Benchmark for YbPd2Sn (Fm-3m)

Volume: calculated: r2SCAN 18.93 Å³/atom | measured: 17.60 Å³/atom (diffraction)
Band gap: calculated: r2SCAN 0.00 eV | measured: 0 eV (a metal, no gap)